Computed values

We ran rigid-ion Morse (force field) on orthorhombic SrTiO₃ [Amm2] (remark: doubtful) and found that its average volume per atom is 12.1 Å3/atom. Experimentally, SrTiO3 (Pm-3m) has a volume of 11.91 Å³/atom (diffraction). We ran MACE-MPA-0 (machine-learned potential) on zircon-type GdCrO₄ and found that its average volume per atom is 14.1 Å3/atom. Measurements on it find a volume of 13.66 Å³/atom (diffraction). When tetragonal Nb₄Ru₅Zn [P4/mmm] is calculated with r²SCAN, the average volume per atom is 15.3 Å3/atom. We ran HSE on rhombohedral Pb₂HfZrO₆ [R3̄] and found that its average volume per atom is 13.9 Å3/atom. When orthorhombic La₄PtPd₃ [Pmm2] is calculated with r2SCAN+rVV10, the average volume per atom is 25.1 Å3/atom. When monoclinic MgCd₃Zn₂Te₂Se₄ [Cm] is calculated with GGA-PBEsol, the average volume per atom is 27.8 Å3/atom. When monoclinic Sn₂GeSiO₈ [P2/m] is calculated with GGA-PBEsol, the average volume per atom is 10.4 Å3/atom. When monoclinic InGa₃Al₂As₆ [C2] is calculated with GGA-PBEsol, the average volume per atom is 23.5 Å3/atom.